Calculated properties

FeGa in Pm-3m, on the lattice of AgGa by DFT (LDA) -> density of states within about 0.2 eV of the Fermi level 1.493 states/eV per atom, mean Fermi velocity 2.620 10⁵ m/s, spin polarisation near the Fermi level -76.47 %, largest spin moment on one atom 2.407 μB
MnIr5Ta2 in Amm2, orthorhombic by BEEF-vdW -> density of states within about 0.2 eV of the Fermi level 0.564 states/eV per atom, spin polarisation near the Fermi level -9.30 %, largest spin moment on one atom 2.702 μB
ZrMnGe in I4/mmm, +2.25% uniaxial strain along [001], other dimensions held by BEEF-vdW -> density of states within about 0.2 eV of the Fermi level 0.744 states/eV per atom, spin polarisation near the Fermi level -3.08 %, largest spin moment on one atom 2.313 μB, energy relative to the unstrained cell 5.478 meV/atom, uniaxial stress, positive in tension 4.715 GPa
CuCd6 in R-3, rhombohedral by DFT (r2SCAN) -> density of states within about 0.2 eV of the Fermi level 0.285 states/eV per atom
Sn5C3Si2 in Imm2, orthorhombic by DFT-PBEsol -> density of states within about 0.2 eV of the Fermi level 0.293 states/eV per atom
PtSe2 in P63/mmc by vdW-DF2 -> density of states within about 0.2 eV of the Fermi level 0.604 states/eV per atom
Hf5Al2C3 in R-3m by vdW-DF-C09 -> density of states within about 0.2 eV of the Fermi level 0.243 states/eV per atom
D022 TaPd3 in I4/mmm by DFT-PBEsol -> density of states within about 0.2 eV of the Fermi level 0.357 states/eV per atom, mean Fermi velocity 5.285 10⁵ m/s
LaIn2 in P6/mmm, on the lattice of GdIn2 by DFT (r2SCAN) -> density of states within about 0.2 eV of the Fermi level 0.580 states/eV per atom, mean Fermi velocity 4.867 10⁵ m/s
CoFe6 in R-3m, rhombohedral, at p = 1.5 GPa by DFT (r2SCAN) -> density of states within about 0.2 eV of the Fermi level 0.570 states/eV per atom, spin polarisation near the Fermi level -57.13 %, largest spin moment on one atom 2.867 μB, orbital moment of the most magnetic element 0.042 μB
CrK2Cl2Br2 in I4/mmm, tetragonal by vdW-DF-cx -> density of states within about 0.2 eV of the Fermi level 0.143 states/eV per atom, spin polarisation near the Fermi level 100 %, largest spin moment on one atom 3.830 μB
Co7Ge in Fm-3m, cubic by DFT-PBEsol -> density of states within about 0.2 eV of the Fermi level 1.266 states/eV per atom, spin polarisation near the Fermi level -69.90 %, largest spin moment on one atom 1.694 μB
RuCuAl4 in C2/m by DFT (r2SCAN) -> density of states within about 0.2 eV of the Fermi level 0.203 states/eV per atom
IrCo2TiSi5 in P3m1, trigonal, biaxial ε_∥ = +1%, (0001) plane by DFT (r2SCAN) -> density of states within about 0.2 eV of the Fermi level 0.482 states/eV per atom, energy relative to the unstrained cell 2.206 meV/atom, mean in-plane stress, positive in tension 2.563 GPa
VWZn in P3m1, +1% biaxial strain in the (11-20) plane by BEEF-vdW -> density of states within about 0.2 eV of the Fermi level 0.852 states/eV per atom, mean Fermi velocity 2.786 10⁵ m/s, energy relative to the unstrained cell 3.172 meV/atom, mean in-plane stress, positive in tension 3.296 GPa
rock-salt CdO, under uniaxial strain of -4.5% in the [001] direction, other dimensions fixed by SCAN -> density of states within about 0.2 eV of the Fermi level 0.040 states/eV per atom, energy relative to the unstrained cell 23.21 meV/atom, uniaxial stress, positive in tension -13.15 GPa
Zr4AsSe5 in C2/m, monoclinic, biaxial ε_∥ = +2.4%, (001) plane by DFT (r2SCAN) -> density of states within about 0.2 eV of the Fermi level 0.414 states/eV per atom, energy relative to the unstrained cell 12.51 meV/atom, mean in-plane stress, positive in tension 3.389 GPa
Mo3Ti3C4 in P3m1, trigonal by DFT (LDA) -> density of states within about 0.2 eV of the Fermi level 0.735 states/eV per atom
Ta2W2Co in I4/mmm by optB88-vdW (remark: not the ground state) -> density of states within about 0.2 eV of the Fermi level 1.020 states/eV per atom, spin polarisation near the Fermi level 16.77 %, largest spin moment on one atom 0.356 μB
NpAl3 in Pm-3m, +3% uniaxial strain along [110] by DFT (r2SCAN) (remark: not the ground state) -> density of states within about 0.2 eV of the Fermi level 0.521 states/eV per atom, mean Fermi velocity 5.036 10⁵ m/s, spin polarisation near the Fermi level 13.67 %, largest spin moment on one atom 3.661 μB, energy relative to the unstrained cell -35.98 meV/atom, uniaxial stress, positive in tension 2.392 GPa [experiment: NpAl3 (Pm-3m): ordered moment 1.3 μB (for Np, roughly, at a low temperature, by neutron diffraction and Mössbauer spectroscopy, on a polycrystal)]
CrB-type ScSi in Cmcm, +3% biaxial strain in the (100) plane, other dimensions held by DFT (r2SCAN) -> density of states within about 0.2 eV of the Fermi level 0.530 states/eV per atom, mean Fermi velocity 4.335 10⁵ m/s, energy relative to the unstrained cell 24.91 meV/atom, mean in-plane stress, positive in tension 6.871 GPa
PtRhMo2 in Cmmm, orthorhombic, applied [100]–[010] shear of +6.75% by SCAN+rVV10 -> density of states within about 0.2 eV of the Fermi level 0.607 states/eV per atom, mean Fermi velocity 5.284 10⁵ m/s, energy relative to the unstrained cell 43.12 meV/atom, shear stress 14.12 GPa
In5RuY in P4/mmm, tetragonal by DFT (r2SCAN) -> density of states within about 0.2 eV of the Fermi level 0.381 states/eV per atom
L10 PtNi, applied [001]–[100] shear of +3% by hybrid DFT (HSE06) (remark: doubtful: the cells may be in different spin or electronic states, so their differences needn't come from the stated change) -> density of states within about 0.2 eV of the Fermi level 0.383 states/eV per atom, spin polarisation near the Fermi level -42.60 %, largest spin moment on one atom 1.378 μB, energy relative to the unstrained cell -10.07 meV/atom, shear stress 3.763 GPa [experiment: unstrained Ni0.5Pt0.5 (alloy, Fm-3m): ordered moment 0.28 μB (for Ni, magnetic diffuse neutron scattering)]